r²SCAN predicts that orthorhombic AgAl$_{2}$O$_{4}$ (#58) has a volume of 14.2 Å³/atom.

r²SCAN predicts that monoclinic Ca$_{3}$Ag$_{4}$Au$_{3}$ (#11) has a volume of 21.9 Å³/atom.

r2SCAN+rVV10 gives rhombohedral Ra$_{2}$Sr$_{2}$Ag$_{2}$PbBi$_{2}$Te$_{6}$ (#166) a bulk modulus of 38 GPa.

r2SCAN+rVV10 predicts that orthorhombic TiWO$_{5}$ (#19) has a formation energy of -2.76 eV/atom.

r²SCAN gives tetragonal Nb$_{2}$MnAl$_{5}$ (#129) a computed band gap of 0.00 eV.

As measured, BeAl2O4 (Pnma) has a volume of 8.14 Å³/atom (diffraction). r2SCAN+rVV10 predicts that orthorhombic BeAl$_{2}$O$_{4}$ (beryllium aluminum oxide) (#62) has a volume of 8.1 Å³/atom.

r2SCAN+rVV10 predicts that triclinic Cr$_{2}$RuS$_{5}$ (#2) has a formation energy of -0.74 eV/atom.

r²SCAN predicts that rhombohedral Sc$_{3}$WN$_{5}$ (#166) has a formation energy of -1.58 eV/atom.